Simulation summary

Experiment gives LiFeO2 (alloy, Fm-3m) a formation enthalpy of -750.7 kJ/mol (solution calorimetry). DFT-PBE predicts that LiFeO2 in P-4m2 has a formation energy of -1.7 eV per atom.

hybrid DFT (HSE06) predicts that ErCdGa in P$\bar{6}$2m (remark: 4f levels left out) has a calculated band gap of 0.0 eV.